Simulation summary

DFT (r2SCAN) predicts that Cu2RhF6 in Pnnm, #58 has a total magnetic moment per atom of 0.11 Bohr magnetons per atom.
r2SCAN+U gives MgFeTi4O10 in Amm2, #38 a total magnetic moment per atom of 0.00 Bohr magnetons per atom.
DFT (r2SCAN) gives CuGeF6 in P21/c, #14 a total magnetic moment per atom of 0.12 Bohr magnetons per atom.
r2SCAN+rVV10 gives Rb2AgBr3Cl in Amm2, #38 a total magnetic moment per atom of 0.00 Bohr magnetons per atom.
DFT (r2SCAN) gives KReF6 in R-3m a total magnetic moment per atom of 0.25 Bohr magnetons per atom.
r2SCAN+U gives double perovskite Lu2NiMnO6 a total magnetic moment per atom of 0.50 Bohr magnetons per atom. As measured, it has a saturation moment per atom of 0.52 μB (2.5 K, magnetometry).
DFT (r2SCAN) predicts that Na3CeNp2N6 in C2/m, #12 has a total magnetic moment per atom of 0.00 Bohr magnetons per atom.
r2SCAN+U+rVV10 gives Mn(NH3)2I2 in C2/m, #12 a total magnetic moment per atom of 0.00 Bohr magnetons per atom.
DFT (r2SCAN) predicts that Zr3RuAl3Si2 in P-62m has a total magnetic moment per atom of 0.03 Bohr magnetons per atom.
DFT (r2SCAN) gives VRhPt2 in P4/mmm, #123 a total magnetic moment per atom of 0.17 Bohr magnetons per atom.
DFT (r2SCAN) gives KMnOsO6 in P312 a total magnetic moment per atom of 0.00 Bohr magnetons per atom.
DFT (r2SCAN) predicts that Sc12Mg3Zr in P4/mmm, #123 has a total magnetic moment per atom of 0.00 Bohr magnetons per atom.
r2SCAN+U predicts that MgFe4(PO4)4 in P-1, #2 has a total magnetic moment per atom of 0.00 Bohr magnetons per atom.
DFT (r2SCAN) gives MgRh3O6 in P2/m, #10 a total magnetic moment per atom of 0.04 Bohr magnetons per atom.
DFT (r2SCAN) predicts that Ni3PdO in Pm-3m has a total magnetic moment per atom of 0.37 Bohr magnetons per atom.
r2SCAN+U predicts that Ca2CrNbO6 in P21/c, #14 has a total magnetic moment per atom of 0.00 Bohr magnetons per atom.
DFT (r2SCAN) gives KSrF4 in I41/amd a total magnetic moment per atom of 0.17 Bohr magnetons per atom.
DFT (r2SCAN) predicts that VRu3Si in Cmcm, #63 has a total magnetic moment per atom of 0.00 Bohr magnetons per atom.
DFT (r2SCAN) predicts that Ca4AuZn2 in I4/mmm, #139 has a total magnetic moment per atom of 0.00 Bohr magnetons per atom.
DFT (r2SCAN) gives SrRhAsO6 in P312, #149 a total magnetic moment per atom of 0.00 Bohr magnetons per atom.
DFT (r2SCAN) predicts that RbCd(SO4)2 in P-3, #147 has a total magnetic moment per atom of 0.08 Bohr magnetons per atom.
DFT (r2SCAN) predicts that Hf2Ti3As2 in C2/m, #12 has a total magnetic moment per atom of 0.00 Bohr magnetons per atom.
r2SCAN+rVV10 predicts that Ba12CuAu5 in C2/m, #12 has a total magnetic moment per atom of 0.05 Bohr magnetons per atom.
DFT (r2SCAN) gives ScNbGe in I4/mmm, #139 a total magnetic moment per atom of 0.00 Bohr magnetons per atom.